Crystal, Space group, System, Method, Remark, Result, expt.
Sc2In, P63/mmc, -, PBE, -, density of electronic states g(E) within roughly 0.2 eV on either side of the Fermi level 1.355 states/eV per atom, -
InCuO, Cmme, -, BLYP, doubtful, density of electronic states g(E) within roughly 0.2 eV on either side of the Fermi level 0.093 states/eV per atom, -
PdAg2ZnAl4, Amm2, (010) in-plane biaxial strain of -0.8%, PBEsol, doubtful, density of electronic states g(E) within roughly 0.2 eV on either side of the Fermi level 0.227 states/eV per atom; E(ε) − E(0) 0.404 meV atom⁻¹, -
cubic ReO3, -, -, LDA, -, density of electronic states g(E) within roughly 0.2 eV on either side of the Fermi level 0.206 states/eV per atom; Fermi-surface average of vF 9.124 10⁵ m/s, -
ZrTiSe4, P-3m1, -, PBE, -, density of electronic states g(E) within roughly 0.2 eV on either side of the Fermi level 0.226 states/eV per atom, -
GaAlBi2, P3m1, -, PBE, "doubtful: the k-mesh, or the interpolation on it, may be too coarse", density of electronic states g(E) within roughly 0.2 eV on either side of the Fermi level 0.040 states/eV per atom, -
RuNi, P4/mmm, on the lattice of RuIr, r2SCAN, -, density of electronic states g(E) within roughly 0.2 eV on either side of the Fermi level 0.783 states/eV per atom; Fermi-surface average of vF 4.293 10⁵ m/s; spin polarization around the Fermi energy 3.41 %; maximum local spin moment 1.825 μB, -
TaW2N3, R32, on the lattice of TaNb2N3, PBEsol, -, density of electronic states g(E) within roughly 0.2 eV on either side of the Fermi level 0.472 states/eV per atom, -
Cr3Ta3C4, P-3m1, at 5 GPa, PBEsol, -, density of electronic states g(E) within roughly 0.2 eV on either side of the Fermi level 0.760 states/eV per atom; spin polarization around the Fermi energy 4.26 %; maximum local spin moment 0.778 μB, -
rutile MoO2, P42/mnm, -, LDA, -, density of electronic states g(E) within roughly 0.2 eV on either side of the Fermi level 0.326 states/eV per atom, -
BaSiCO, P3m1, -, r2SCAN, -, density of electronic states g(E) within roughly 0.2 eV on either side of the Fermi level 0.771 states/eV per atom; Fermi-surface average of vF 2.445 10⁵ m/s, -
TaZrS4, P2/m, -, LDA, -, density of electronic states g(E) within roughly 0.2 eV on either side of the Fermi level 0.351 states/eV per atom, -
HfMoTiN3, Imm2, -, PBE, -, density of electronic states g(E) within roughly 0.2 eV on either side of the Fermi level 0.401 states/eV per atom, -
SnSiGe2, R3m, "biaxially strained by +1% in the (10-10) plane, cell otherwise fixed", PW91, -, density of electronic states g(E) within roughly 0.2 eV on either side of the Fermi level 0.042 states/eV per atom, -
PtPdTe2Se2, Pm, under 1 GPa, PBE, -, density of electronic states g(E) within roughly 0.2 eV on either side of the Fermi level 0.419 states/eV per atom, -
AuAgSn8, C222, -, PBEsol, -, density of electronic states g(E) within roughly 0.2 eV on either side of the Fermi level 0.461 states/eV per atom, -
TaVS5, Pm, under 12 GPa, PBE, -, density of electronic states g(E) within roughly 0.2 eV on either side of the Fermi level 0.581 states/eV per atom, -
WS2, P42/mnm, on the lattice of SnS2, LDA, -, density of electronic states g(E) within roughly 0.2 eV on either side of the Fermi level 1.412 states/eV per atom, -
ZrNbN2, P4/mmm, -, PBE, -, density of electronic states g(E) within roughly 0.2 eV on either side of the Fermi level 0.464 states/eV per atom, -
TaMoS2Se2, P-6m2, (0001) in-plane biaxial strain of -3%, LDA, "doubtful: the average over energy may be far from the value at the Fermi level itself, and can even change the other way", density of electronic states g(E) within roughly 0.2 eV on either side of the Fermi level 0.617 states/eV per atom, -
CaPtCdSn, Amm2, -, PBE, "doubtful: the k-mesh, or the interpolation on it, may be too coarse", density of electronic states g(E) within roughly 0.2 eV on either side of the Fermi level 0.326 states/eV per atom, -
WVS2Te2, P-6m2, lattice fixed to that of WMoS2Te2, rev-vdW-DF2, -, density of electronic states g(E) within roughly 0.2 eV on either side of the Fermi level 0.433 states/eV per atom; spin polarization around the Fermi energy -29.86 %; maximum local spin moment 0.742 μB, -
TaZrCN, R3m, -, PBE, -, density of electronic states g(E) within roughly 0.2 eV on either side of the Fermi level 0.297 states/eV per atom; Fermi-surface average of vF 7.515 10⁵ m/s, -
CuMnS2, R-3m, -, PBE, not the ground state, density of electronic states g(E) within roughly 0.2 eV on either side of the Fermi level 0.284 states/eV per atom; Fermi-surface average of vF 5.907 10⁵ m/s; spin polarization around the Fermi energy 95.74 %; maximum local spin moment 3.864 μB, -
HfZrTi2Si4, Pm, +1.5% uniaxial strain along [010], PBEsol, "doubtful: the k-mesh, or the interpolation on it, may be too coarse", density of electronic states g(E) within roughly 0.2 eV on either side of the Fermi level 0.277 states/eV per atom, -
AgIn, R-3m, -, LDA+SOC, -, density of electronic states g(E) within roughly 0.2 eV on either side of the Fermi level 0.371 states/eV per atom, -
antiperovskite La3InC, -, -, LAK, -, density of electronic states g(E) within roughly 0.2 eV on either side of the Fermi level 0.513 states/eV per atom, -
LaMn2Si2, I4/mmm, +3% biaxial strain in the (001) plane, revPBE, -, density of electronic states g(E) within roughly 0.2 eV on either side of the Fermi level 0.609 states/eV per atom; spin polarization around the Fermi energy -24.98 %; maximum local spin moment 1.893 μB, "unstrained LaMn2Si2 (I4/mmm): ordered moment 2.74 μB (for Mn, 4.2 K, neutron powder diffraction)"
HfZrSe2Te2, -, "isolated sheet, biaxially strained in plane by +1.5%", PBEsol, doubtful, density of electronic states g(E) within roughly 0.2 eV on either side of the Fermi level 0.182 states/eV per atom, -
Nb2SSe2Te, P3m1, -, PBE, -, density of electronic states g(E) within roughly 0.2 eV on either side of the Fermi level 0.964 states/eV per atom, -
hcp Y, -, -, PBEsol+SOC, -, density of electronic states g(E) within roughly 0.2 eV on either side of the Fermi level 1.942 states/eV per atom; Fermi-surface average of vF 2.635 10⁵ m/s, -
SnSi2, Imma, lattice fixed to that of GeSi2, PBE, -, density of electronic states g(E) within roughly 0.2 eV on either side of the Fermi level 0.126 states/eV per atom, -